DFT results

V6BiSb3 (R3m) | DFT-LDA | near-Fermi-level density of states (DOS, window half-width ≈ 0.4 eV) 0.863 states/eV per atom
InAlSeTe, two-dimensional crystal | revPBE+D3 (remark: doubtful) | electron affinity 4.07 eV
hcp iridium (P6_3/mmc) | DFT (PBE) | near-Fermi-level density of states (DOS, window half-width ≈ 0.2 eV) 1.212 states/eV per atom | mean Fermi speed 5.158 10⁵ m/s
ZrTiGeSi3 (C2) | PET-OMat-S (machine-learned potential) | enthalpy of formation -0.49 eV/atom
Sb3AsP4 (P1) | PBE+D3(BJ) (remark: doubtful) | shear modulus (VRH average) 27.84 GPa | VRH Young's modulus 66.19 GPa | Poisson's ratio from the Hill-averaged bulk and shear moduli 0.189
GaAl3O6 (R3), neutral Al vacancy (site 3 of 3), 40-atom cell | r2SCAN meta-GGA | calculated width of the largest electronic gap close to EF 4.752 eV | calculated HOMO-LUMO energy gap ΔEHL 0.188 eV [measured: GaAl3O6 (alloy, R-3c): band gap 7.88 eV (film, XPS energy-loss onset)]
In2Al3AsSb4(11-20) slab (R3m), 4.4 Å thick film | PBE+D3(BJ) (remark: doubtful: it includes the strain energy of another functional's geometry) | surface energy per unit area 0.52 J m-2
NiPt3O8 (P-3m1) | DFT (PBE) | calculated bandgap 0.62 eV